1. InGaScAlO6 (space group Cm, monoclinic): DFT (PBE) smallest first-neighbour distance of scandium 2.044 Å, maximum distance from Sc to its first-shell neighbors 2.263 Å
2. ScAuSn (space group F-43m, cubic), fixed LuAuSn cell: r2SCAN meta-GGA nearest-neighbor distance averaged over all atoms 2.862 Å, mean Sc-site bond distance (CN = 4) 2.862 Å
3. ordered ReSe1.5S0.5, 2D sheet, in-plane εxx = εyy = -0.75%: DFT (PBEsol) (remark: doubtful) ionization energy 5.2 eV
4. tetragonal PbTiO3 (space group P4mm, tetragonal), +1.2% [100] uniaxial strain: r2SCAN meta-GGA theoretical band-gap energy 2.3 eV
5. Mg3Cd4SeTe6 (space group Cm, monoclinic): PET-OMat-S (machine-learned potential) B0 35 GPa
6. CdCl2 (space group R-3m, rhombohedral): r²SCAN+rVV10 theoretical band-gap energy 4.1 eV [experimental value: band gap 6.4 eV (single crystal, near-normal-incidence reflectance)]
7. Sn4S3Se4Te (space group P3m1, trigonal), -1.5% [0001] uniaxial strain: rev-vdW-DF2 mean atomic volume 25 Å³ per atom
8. rock-salt YSe (space group Fm-3m, cubic), (001) plane strained biaxially by -2.4%: r2SCAN meta-GGA mean atomic volume 23 Å³ per atom [experimental value: unstrained YSe (Fm-3m): volume 23.76 Å³/atom (diffraction)]
9. PbFe2O4 (space group Cc, monoclinic), +1.5% [010]/[001] shear strain: CHGNet 0.3.0 (machine-learned potential) strain energy 0.151 meV atom⁻¹, shear stress 0.177 GPa
10. IrCoSi2 (space group P2_1, monoclinic), (001) plane strained biaxially by -0.5%: MACE-MPA-0 (machine-learned potential) mean atomic volume 12 Å³ per atom
11. Ge2VSbTe5 (space group P3m1): revPBE average DOS within approximately ±0.2 eV of the Fermi level 0.435 states/eV per atom, spin polarization ratio near the Fermi energy 89.34 %, max. atomic spin moment ms 2.163 μB
12. MgZn2O3 (space group I-4m2, tetragonal), (001) plane strained biaxially by -2.4%: SevenNet-l3i5 (machine-learned potential) mean atomic volume 12 Å³ per atom
13. Pb4SSe2Te (space group C2/m, monoclinic), +2% [010] uniaxial strain: DFT (PBE) strain energy 2.030 meV atom⁻¹, axial stress under uniaxial loading (tensile positive) 1.062 GPa
14. WVS2Se2 (space group P3m1), on the lattice of WMoS2Se2: DFT-LDA magnetic moment per atom 0.0 μB/atom
15. PbSc2TiO6 (space group R32), at 9 GPa: r2SCAN meta-GGA a-axis length 5.510 Å, unit-cell edge length c 13.71 Å, ρ_calc 6.092 g/cm³, nearest-neighbor distance averaged over all atoms 1.959 Å, smallest first-neighbour distance of oxygen 1.827 Å, maximum distance from O to its first-shell neighbors 1.988 Å
16. rock-salt HfN (space group Fm-3m, cubic): revTPSS mean atomic volume 11 Å³ per atom [experimental value: volume 11.53 Å³/atom (diffraction)]